First-principles data

[HSE06 hybrid DFT] tetragonal Cl2CsKO8 in P4: E_form = -0.61 eV/atom
[HSE06 hybrid DFT] Na4Si5N8 in C2: E_form = -0.93 eV/atom
[r2SCAN+rVV10] orthorhombic Br3CsTi in Cmcm: E_form = -1.72 eV/atom
[r2SCAN+rVV10] hexagonal CuMo2S6Ta in P6_3/mcm: E_form = -0.96 eV/atom
[r2SCAN+rVV10] rhombohedral nickel dibromide in R-3m: E_form = -0.69 eV/atom; vs observed: formation enthalpy -0.732 eV/atom (298.15 K, solution calorimetry in HCl)
[HSEsol] tetragonal AgCl6K2Pd in P4/mnc: E_form = -1.20 eV/atom
[r2SCAN meta-GGA] hexagonal Al2Mg3SnYb3 in P-62m: E_form = -0.35 eV/atom
[GGA-PBE] orthorhombic EuMgO5Sc2 in Cmcm: E_form = -3.16 eV/atom
[r2SCAN meta-GGA] tetragonal I9In4Rb5 in I4/mmm: E_form = -1.18 eV/atom
[r2SCAN+rVV10] orthorhombic KNNb2O3 in Pmm2: E_form = -2.10 eV/atom
[GGA-PBE] tetragonal AsCoCr in P4/nmm: E_form = -0.15 eV/atom
[GGA-PBEsol] tetragonal NbRuTi2 in P4/mmm: E_form = -0.34 eV/atom
[r2SCAN+U] monoclinic O6Ta2Ti in C2/m: E_form = -3.12 eV/atom
[GGA-PBE] monoclinic Si4Ta2WY2 in P2_1/c, no spin: E_form = -0.70 eV/atom
[r2SCAN+rVV10] Sc2S3 in Immm: E_form = -2.20 eV/atom; vs observed: Sc2S3 (Fddd): formation enthalpy -1171.5 kJ/mol (298 K)
[r2SCAN meta-GGA] orthorhombic B2CaCo2Rh in Cmmm: E_form = -0.36 eV/atom